[PBEsol] phenacite-type Ge3N4, (0001)-oriented surface, t_film = 4.6 Å: conduction band minimum below the vacuum level = 5.66 eV
[RPBE] ordered Hf0.5Zr0.5SiO4 in I-4m2, Sb replacing Si (Sb_Si) (site 1 of 2), 1/6 substitution: calculated largest energy gap near the Fermi level = 1.904 eV, calculated energy gap between occupied and unoccupied states = 0.664 eV
[r2SCAN+rVV10] η-AuSn4 in Ccce, (001)-oriented surface, t_film = 6.6 Å: work function φ = 4.21 eV
[PET-MAD-S 1.6 (machine-learned potential)] TiNbSi4 in Amm2, (010)-oriented surface, t_film = 3.5 Å: specific surface energy = 2.10 J/m^2
[r2SCAN] PtCu4 in Immm, (001) surface, 6.6 Å film (remark: doubtful: it includes the strain energy of another functional's geometry): specific surface energy = 1.91 J/m^2
[PBE] Pt2Si3 in P6_3/mmc, (0001)-oriented surface, t_film = 6.0 Å (remark: doubtful): near-Fermi-level density of states (DOS, window half-width ≈ 0.2 eV) = 0.335 states/eV per atom
[PBE] Ta5NbN6 in Cm, neutral Ta-site vacancy (V_Ta) (site 1 of 4), calculated in a cell of 24 atoms: average outward displacement of the defect's nearest neighbors = 0.073 Å, maximum change in position of a host atom = 0.131 Å
[LDA (VWN)] VAsBr in P3m1: near-Fermi-level density of states (DOS, window half-width ≈ 0.2 eV) = 1.058 states/eV per atom, mean Fermi speed = 2.217 10⁵ m/s, largest on-site spin moment = 0.001 Bohr magnetons
[r2SCAN] ordered AlAs0.75P0.25 in P-43m, Pb replacing Al (Pb_Al), 1/16 substitution: total magnetic moment per cell = 0.925 Bohr magnetons, largest on-site spin moment = 0.102 Bohr magnetons
[PBE+D3(BJ)] ordered In0.5Ga0.5Te0.5Se0.25S0.25, two-dimensional (2D) nanosheet (remark: doubtful: it includes the strain energy of another functional's geometry): E_f = -0.34 eV per atom
[PBE] NiPd3 in Pm-3m (remark: doubtful: it includes the strain energy of another functional's geometry): mixing enthalpy (reference states: Ni and Pd, both in space group Fm-3m) = 28.36 meV atom⁻¹
[PW91] NiAl in P213, (001) surface, 6.9 Å film: work function φ = 4.44 eV [experiment: NiAl (Pm-3m): work function 4.8 eV (single crystal, (110) face)]
[SevenNet-0+D3(BJ) (machine-learned potential)] ordered BiTe0.5Se0.5 in P3m1, S replacing Te (S_Te) (site 3 of 3), 1/9 substitution: substitution energy = -0.31 eV
[PBEsol+D3(BJ)] tetragonal GeO2, (001)-oriented surface, t_film = 5.8 Å (remark: doubtful: it includes the strain energy of another functional's geometry): specific surface energy = 1.70 J/m^2
[r2SCAN] MgCu2-type ZrW2, neutral W-site vacancy (V_W), supercell size: 24 atoms, chemical potential limit: W-rich: formation enthalpy = 4.47 eV
[PBE+D3(BJ)] NbS2 in P6_3/mmc, two-dimensional (2D) nanosheet, 2 layers thick: work function φ = 6.11 eV
[PBEsol] ordered Mg0.25Cd0.5Zn0.25S in Cm: compression modulus = 63 GPa
[revPBE+D3(BJ)] ordered Mg0.5Zn0.5O in Pmmn, (010)-oriented surface, t_film = 6.4 Å (remark: doubtful: it includes the strain energy of another functional's geometry): specific surface energy = 1.54 J/m^2
[AM05] Ti3CN2 in P-3m1, Mo replacing Ti (Mo_Ti) (next to 6 N), dopant: Mo, 8.33%: near-Fermi-level density of states (DOS, window half-width ≈ 0.4 eV) = 0.354 states/eV per atom
[PET-MAD-S 1.6 (machine-learned potential)] ordered HfTe1.5S1.5, neutral Te-site vacancy (V_Te) (next to 1 S) in a sheet, 32-atom supercell, elemental reference states: formation enthalpy = -0.17 eV
[LDA] Ge2SiC in P3m1, (11-20)-oriented surface, t_film = 8.8 Å: conduction band minimum below the vacuum level = 4.44 eV
[PBE+D3] ordered Ge0.5Si0.5O2 in P2_1/c, (001)-oriented surface, t_film = 7.0 Å: E_vac − E_VBM = 7.19 eV
[RPBE] Nb2O5 in Pmmn, (100)-oriented surface, t_film = 9.5 Å: E_vac − E_VBM = 6.15 eV [experiment: Nb2O5 (phase not stated): ionisation energy 7.79 eV]
[PBE] ordered Ga0.5Al0.5N in Pmn2_1, (100)-oriented surface, t_film = 7.9 Å: E_vac − E_VBM = 5.71 eV
[PBE+D3(BJ)] ordered InP0.4As0.2Sb0.4 in Cm (remark: doubtful: it includes the strain energy of another functional's geometry): E_f = -0.11 eV per atom
[r2SCAN] WIrO4 in Cmmm, (100)-oriented surface, t_film = 6.6 Å (remark: doubtful: it includes the strain energy of another functional's geometry): specific surface energy = 1.74 J/m^2
[PBE] delta-Al3Ni2, Ga replacing Al (Ga_Al) (11-fold site), 1/18 substitution: near-Fermi-level density of states (DOS, window half-width ≈ 0.4 eV) = 0.295 states/eV per atom
[PBE] RhGe in Pnma, (001)-oriented surface, t_film = 9.7 Å (remark: doubtful: it includes the strain energy of another functional's geometry): specific surface energy = 1.57 J/m^2
[r2SCAN] MoN in P6_3/mmc, (10-10)-oriented surface, t_film = 12.4 Å: specific surface energy = 2.22 J/m^2
[PET-OMat-S (machine-learned potential)] Li8Na4Hg3Pb in Pm-3m: E_f = -0.22 eV per atom
[PBEsol] VWTa2Ge2Si6 in I4mm (remark: doubtful): formation energy referenced to the P4mm phases of WTaGeSi3 and VTaGeSi3 = -6.622 meV atom⁻¹
[PBEsol] Li4Mg in C2/m, (100)-oriented surface, t_film = 6.8 Å: average nearest-neighbor distance = 2.883 Å, film thickness (nucleus to nucleus) = 5.376 Å, separation of the closest pair of atoms = 2.851 Å